Simulation summary

Q: What does LDA give for MoAs2 in Pa-3, cubic (remark: doubtful: it includes the strain energy of another functional's geometry)?
A: The formation energy from the elements is 0.45 eV/atom.

Q: What does r2SCAN+SOC give for Na2Au2Se3S in Amm2 (remark: doubtful: it includes the strain energy of another functional's geometry)?
A: The formation energy from the elements is -0.58 eV/atom.

Q: What does SevenNet-0 (machine-learned potential) give for CuCa2 in I4/mmm, tetragonal?
A: The formation energy from the elements is -0.06 eV/atom.

Q: What does HSE06 give for CuW in P6_3/mmc, hexagonal?
A: The formation energy from the elements is 1.40 eV/atom.

Q: What does BEEF-vdW give for Zn2NbMg in Fm-3m, cubic?
A: The formation energy from the elements is 0.12 eV/atom.

Task: estimate the vdW-DF result for KHF2 in R-3m, rhombohedral.
Answer: formation energy from the elements -2.45 eV/atom
In the lab, KHF2 (I4/mcm) shows a formation enthalpy of -927.8 kJ/mol (298.15 K, evaluated thermochemical table).

Q: What does r2SCAN give for PtPdTiZrSi2 in I2_12_12_1, orthorhombic?
A: The formation energy from the elements is -0.92 eV/atom.

Q: What does MS2 give for La2Zn2GeSn in P-6m2, hexagonal (remark: doubtful: it includes the strain energy of another functional's geometry)?
A: The formation energy from the elements is -0.70 eV/atom.

Task: estimate the optB88-vdW result for 2H-MoTe2 in P63/mmc.
Answer: formation energy from the elements -0.21 eV/atom
When MoTe2 (P21/m) is measured, the formation enthalpy is -84 kJ/mol (powder, 298.15 K, quoted from O'Hare and Hope).

Task: estimate the LDA result for ordered ScGa0.5Al0.5 in Pmma, orthorhombic (remark: doubtful: it includes the strain energy of another functional's geometry).
Answer: formation energy from the elements -0.58 eV/atom

Task: estimate the PBEsol result for Al3ZnSc2 in R-3m, rhombohedral.
Answer: formation energy from the elements -0.48 eV/atom

Q: What does LDA give for TiAs2O6F2 in P-3, trigonal?
A: The formation energy from the elements is -2.09 eV/atom.